Within rVV10, SnHfS₄ (C2/c, monoclinic) (remark: without LO-TO splitting) is found to have a top zone-centre optical mode of 319 cm⁻¹.
Hg₂SSe (I4̄2d, tetragonal) was studied in Stillinger-Weber (force field) (remark: without LO-TO splitting), where its top zone-centre optical mode equals 341 cm⁻¹.
AlGaSeS (P3m1, trigonal) was studied in rVV10 (remark: without LO-TO splitting), where its top zone-centre optical mode equals 409 cm⁻¹.
HfS₂Br₂ (C2/m, monoclinic) was studied in PET-OMat-S+D3(BJ) (machine-learned potential) (remark: without LO-TO splitting), where its top zone-centre optical mode equals 531 cm⁻¹.
Within MEAM (force field), AlPt₅ (Cmmm, orthorhombic) (remark: without LO-TO splitting) is found to have a top zone-centre optical mode of 333 cm⁻¹.
Co₂FeCr (I4̄m2, tetragonal) was studied in PBEsol (remark: doubtful; without LO-TO splitting), where its top zone-centre optical mode equals 262 cm⁻¹.
RuSrSi₂ (P2₁/m, monoclinic) was studied in PET-OMAD-S (machine-learned potential) (remark: without LO-TO splitting), where its top zone-centre optical mode equals 419 cm⁻¹.
Within rVV10, Ga3SeS2 (Cm) (remark: without LO-TO splitting) is found to have a top zone-centre optical mode of 332 cm⁻¹.
Cu₃NiCo₃ (Imm2, orthorhombic) was studied in r2SCAN (remark: without LO-TO splitting), where its top zone-centre optical mode equals 266 cm⁻¹.
ZnRu₄Hf₅ (P4/mmm, tetragonal) was studied in PBEsol (remark: without LO-TO splitting), where its top zone-centre optical mode equals 211 cm⁻¹.
CaRa₂SeO₆ (Fm3̄m, cubic) was studied in PBEsol (remark: without LO-TO splitting), where its top zone-centre optical mode equals 671 cm⁻¹.
Mn4AlSnC2 (P-6m2) was studied in SevenNet-0 (machine-learned potential) (remark: not the ground state; without LO-TO splitting), where its top zone-centre optical mode equals 511 cm⁻¹.
GaCoRhNb (F4̄3m, cubic) was studied in PBEsol (remark: without LO-TO splitting), where its top zone-centre optical mode equals 198 cm⁻¹.
BiSbSe₂Te (R3m, rhombohedral) was studied in PET-OMat-S+D3(BJ) (machine-learned potential) (remark: without LO-TO splitting), where its top zone-centre optical mode equals 179 cm⁻¹. In the lab, it shows a highest zone-centre phonon of 186.6 cm⁻¹ (5 K, polarised Raman scattering).
CrSbSe (P2₁3, cubic) was studied in PET-OMat-S (machine-learned potential) (remark: without LO-TO splitting), where its top zone-centre optical mode equals 231 cm⁻¹.
Within PET-OMAD-S (machine-learned potential), PtRu₅ (P6̄m2, hexagonal) (remark: without LO-TO splitting) is found to have a top zone-centre optical mode of 264 cm⁻¹.
Within LDA, CsRbO (R3m) (remark: doubtful: it relaxed to a cell whose proportions differ from the given one's by over 8%; without LO-TO splitting) is found to have a top zone-centre optical mode of 288 cm⁻¹.
La4In3 (R-3) was studied in PBEsol (remark: without LO-TO splitting), where its top zone-centre optical mode equals 135 cm⁻¹.
Within PET-OMat-S (machine-learned potential), BiSnIn₂Au₂ (R3m, rhombohedral) (remark: without LO-TO splitting) is found to have a top zone-centre optical mode of 114 cm⁻¹.
MgY5Sc4 (P4/mmm) was studied in PBEsol (remark: without LO-TO splitting), where its top zone-centre optical mode equals 214 cm⁻¹.
Al₅Ni₂RuTi₂ (P4/mmm, tetragonal) was studied in PBEsol (remark: without LO-TO splitting), where its top zone-centre optical mode equals 362 cm⁻¹.
Within MACE-MPA-0 (machine-learned potential), GaFeHf₄ (P4/mcc, tetragonal) (remark: without LO-TO splitting) is found to have a top zone-centre optical mode of 268 cm⁻¹.
Within PBEsol, TiIn2 (Cmmm) (remark: without LO-TO splitting) is found to have a top zone-centre optical mode of 223 cm⁻¹.
Al₂CoFe₄ (R3̄m, rhombohedral) was studied in SevenNet-0 (machine-learned potential) (remark: without LO-TO splitting), where its top zone-centre optical mode equals 340 cm⁻¹.
Within PBEsol, K3CrH6 (Fm-3m) (remark: without LO-TO splitting) is found to have a top zone-centre optical mode of 1636 cm⁻¹.
Pb₂SSe (Pmn2₁, orthorhombic) was studied in PBEsol (remark: without LO-TO splitting), where its top zone-centre optical mode equals 179 cm⁻¹.
Zn₂Ca₂SrSi₂ (R3̄m, rhombohedral) was studied in PBEsol (remark: without LO-TO splitting), where its top zone-centre optical mode equals 325 cm⁻¹.
Co3PdNi6 (P21/m) was studied in r2SCAN (remark: without LO-TO splitting), where its top zone-centre optical mode equals 288 cm⁻¹.
AuTaHf (P4/nmm, tetragonal) was studied in PET-OMAD-S (machine-learned potential) (remark: without LO-TO splitting), where its top zone-centre optical mode equals 156 cm⁻¹.
Within MACE-MPA-0 (machine-learned potential), Cd₂SrK₂O₄ (C2/m, monoclinic) (remark: without LO-TO splitting) is found to have a top zone-centre optical mode of 444 cm⁻¹.
Within PET-OMat-S (machine-learned potential), Nb₈Ge (Fmmm, orthorhombic) (remark: without LO-TO splitting) is found to have a top zone-centre optical mode of 207 cm⁻¹.
Pt₂B (Pnnm, orthorhombic) was studied in PBEsol (remark: without LO-TO splitting), where its top zone-centre optical mode equals 604 cm⁻¹.